Calculated properties

Crystal & Space group & System & lab value & Method & Remark & Result \\
\hline
Cd(NH3)2Br2 & Cmcm & - & - & r²SCAN+rVV10 & - & calculated density 3.49 g/cm3; decomposition energy (negative if stable) -66 meV per atom; cohesion energy 3.17 eV atom⁻¹ \\
VNi2Pd4Pt3 & P4/mmm & - & - & r²SCAN & the magnetic order is undecided & magnetic moment 0.15 μB per atom \\
BaTaSe3 & P63/mmc & - & - & GGA-PBE & - & magnetic moment 0.00 μB per atom \\
MoPt2-type WPt2 & - & - & - & r²SCAN & - & E_f -0.35 eV atom⁻¹ \\
Ta4NbC5 & P63/mmc & - & - & r²SCAN & - & E_f -0.68 eV atom⁻¹ \\
cadmium-doped InP (dopant concentration 1×10¹⁶/cm³, strain +0.6%) & - & - & - & VASP (r²SCAN) & the next with an even envelope & next-level splitting 28.2 meV \\
ThCuGe(10-12) slab & P63/mmc & - & - & PET-MAD, on a structure that it relaxed and DFT didn't & - & hydrogen adatom adsorption energy Ead predicted by an ML potential on its own relaxed structure -1.21 eV; adsorption energy E_ads of CH3 (structure optimized and energy computed with a machine-learning interatomic potential) -0.76 eV \\
L10 PtZn & - & - & - & GGA-PBE & - & calculated density 14.82 g/cm3; decomposition energy (negative if stable) -116 meV per atom; cohesion energy 3.88 eV atom⁻¹; density of states at the Fermi level 0.23 per eV per atom \\
TiNbC2 & P4/mmm & - & - & r²SCAN & - & calculated density 6.37 g/cm3; decomposition energy (negative if stable) 0 meV per atom; cohesion energy 7.43 eV atom⁻¹; density of states at the Fermi level 0.30 per eV per atom \\
Mg-doped CuGaS2 (10^16 cm⁻³) grown at 950 °C with an anion share of 1 and a Cu share of 1 & - & - & - & VASP (PBEsol with hybrid band edges) & - & log10 p (cm^-3) 18.33; log₁₀(solubility/cm⁻³) 20.35; chemical potential excess over saturation -1.11 eV \\
Cu2As4S3Cl2(001) slab & P21/m & - & - & r²SCAN+rVV10 & - & electron affinity (semilocal DFT) 4.15 eV; semilocal ionization energy 5.75 eV \\
IrPtSi(111) slab & Pnma & - & - & r²SCAN & - & vacuum work function 5.00 eV \\
chalcopyrite copper aluminium disulphide & - & - & - & r²SCAN & - & magnetic moment 0.00 μB per atom \\
LuZrF7 & P-1 & - & - & r²SCAN & - & volume per atom 14.3 Å³ per atom \\
TiSi2N4 & P-3m1 & - & - & r²SCAN+rVV10 & - & magnetic moment 0.00 μB per atom \\
Si host + 1 C + 2 N − 1 Si (config. 168361) & - & - & - & our DFT code (PBEsol) & - & energy relative to the starting structure 1.62 eV \\
thallium calcium chloride & Cmcm & - & - & DD-r²SCANH with spin-orbit coupling & - & calculated VBM–CBM gap 6.01 eV \\
melilite-type distrontium magnesium disilicate & - & - & - & PBEsol ΔSCF, scaled to measurement & - & estimated lowest 4f→5d absorption energy of Ce³⁺ 3.66 eV \\
ZnIr2Se4 & Fd-3m & interstitial H & - & the study of a defect in HSE06 (on r²SCAN's structures) & - & EC − ED (HSE06) 0.83 eV; EA − E_VBM of the defect (HSE06) 0.82 eV; depth of the deepest CTL from the closest band edge (HSE06 hybrid functional) 0.82 eV \\
Ni9Sn2Bi2 & I4mm & - & - & r²SCAN & - & calculated density 10.34 g/cm3; cohesion energy 4.10 eV atom⁻¹; density of states at the Fermi level 0.51 per eV per atom \\
Pd/Ir(111) with an interlayer of Rh & - & - & - & VASP (RPBE) & - & centre of gravity of the d band -1.92 eV; min. ΔEex with the 2nd layer 0.49 eV; deviation of OH above the scaling line 0.09 eV; η_ORR 0.659 V \\
Ca2SmNi2 & C2/m & - & - & GGA-PBEsol & 4f moments left out & magnetic moment 0.00 μB per atom \\
ZrCu2Ge2 & I4/mmm & - & - & r²SCAN & - & magnetic moment 0.00 μB per atom \\
NaLiMoO4 & P4122 & - & - & GW (G₀W₀@r²SCAN) & - & calculated VBM–CBM gap 7.06 eV \\
TaWSi4 & P6422 & - & - & r²SCAN & - & volume per atom 13.8 Å³ per atom \\
NaInP2O7 & P21/c & - & - & r²SCAN & - & E_f -2.36 eV atom⁻¹ \\
CsSn2I5 & I4/mcm & point defect Te_I & - & the study of a defect (r²SCAN+rVV10, against HSE06's band edges, with one trapped carrier's self-interaction removed) & - & ΔEf of the defect at midgap under optimal growth conditions for its formation 0.56 eV \\
Ca3SbAs & Pnma & - & - & r²SCAN with spin-orbit coupling & - & VBM spin splitting (r2SCAN) 0.000 meV; valence-band-edge Rashba constant calculated with r²SCAN 0.00 eV Å; CB-edge spin splitting Δc from r2SCAN 0.000 meV; r²SCAN conduction-band-edge Rashba constant 0.00 eV Å; valley splitting at the valence band maximum (r2SCAN) 0.000 meV \\
TlMgCl3 & Pnma & - & - & DD-r²SCANH with spin-orbit coupling & - & lowest direct band-to-band transition energy minus band gap in DD-r2SCANH 0.00 eV \\
TiN: the TiN(001) surface with 2 Cl and 1 H added, and 1 Ti removed, structure bf5c81 & - & - & - & our DFT code (PBEsol) & - & energy relative to the starting structure -1.61 eV \\
12R-plumbous iodide & R-3m & - & volume = 41.84 Å³/atom (diffraction) & r²SCAN+rVV10 & - & volume per atom 42.4 Å³ per atom \\
scandium orthoaluminate perovskite & - & - & - & PBE0 & - & E_f -3.44 eV atom⁻¹ \\